Formula & Space group & Case & Functional & Result & lab value \\
\hline
Cd4SSeTe2 & P3m1 & +0.75% biaxial strain in the (0001) plane & MACE-MPA-0 (machine-learned potential) & volume 32.8 Å³/atom & - \\
TiMo2ReS8 & Pmm2 & - & PBE+D3(BJ) & energy of formation -0.93 eV/atom & - \\
collinsite (Ca$_2$MgH$_4$P$_2$O$_{10}$) & - & -2% biaxial strain parallel to (001) & DFT-PBEsol & lattice constant a 5.333 Å; lattice constant b 5.590 Å; lattice constant c 6.837 Å; density 3.064 g/cm³; mean distance to the nearest neighbour 1.477 Å; shortest distance from Ca to its first shell of neighbours 2.332 Å & Ca2MgH4P2O10 (P-1): a = 5.734, b = 6.78, c = 5.441 Å (single crystal, single-crystal diffractometry, on the paper's own axes); unstrained Ca2MgH4P2O10 (collinsite, P-1): density = 2.955 g/cm³ (single crystal, calculated from X-ray cell) \\
FeCoAgPb & F$\bar{4}$3m & at 3 GPa & DFT-PBE & lattice constant a 6.379 Å; density 11.00 g/cm³; mean distance to the nearest neighbour 2.762 Å; shortest distance from Ag to its first shell of neighbours 2.762 Å; longest distance from Ag to its first shell of neighbours 2.762 Å; change in volume -2.997 % & - \\